| Crystal | Space group | System | measured | Method | Remark | Result |
|---|---|---|---|---|---|---|
| AlMo4 | I4/m | - | - | HSE06 | - | DOS within ~0.2 eV of EF 0.437 states/eV per atom |
| Al3Co2 | I4/mmm | - | - | HSE06 | - | atomic volume 12 Å^3/atom |
| AlRh2Si2 | P-3m1 | with the lattice vectors of Ni2AlSi2 | - | HSE06 | - | DOS within ~0.2 eV of EF 0.160 states/eV per atom |
| chalcopyrite AIS | - | biaxially strained by -4.5% in the (001) plane | unstrained AgInS2 (I-42d): band gap = 1.87 eV (300 K) | HSE06 | - | theoretical energy band gap 1.5 eV |
| Ba2TlKBr6 | R3 | - | - | PBEsol | - | c13 13.09 GPa; c33 15.16 GPa; c44 4.84 GPa; Poisson's ratio (Voigt–Reuss–Hill average) 0.386; longitudinal sound velocity vl (polycrystalline) 2.281 km/s; vt (polycrystal) 0.984 km/s |
| Ag2TiInO4 | C2/m | - | - | PBEsol+SOC | not the ground state | magnetic moment per atom 0.0 Bohr magnetons per atom |
| K2MgSnS4 | I-42m | - | - | LDA (VWN) | - | theoretical energy band gap 2.3 eV |
| SnPdCu2 | P4/mmm | - | - | LDA | - | DOS within ~0.4 eV of EF 0.380 states/eV per atom; ΔH_mix relative to Pd3Sn (Pm-3m) and Cu3Sn (Pm-3m) -31.91 meV atom⁻¹ |
| Zr8LiPdAg2 | I4/mmm | - | - | PET-OMat-S (machine-learned potential) | - | lowest optical phonon frequency at Γ (imaginary shown as negative) 68.74 cm^-1 |
| Sc3GaN4 | Cmmm | - | - | HSE12s | - | theoretical energy band gap 1.8 eV |
| silver tetracyanoborate | P-43m | - | - | PET-OMat-S (machine-learned potential) | - | atomic volume 19 Å^3/atom |
| HfSeH2 | R3m | biaxially strained by -1.5% in the (0001) plane | - | r²SCAN | without LO-TO splitting | highest phonon wavenumber at q = 0 (without LO–TO splitting) 1466 cm^-1 |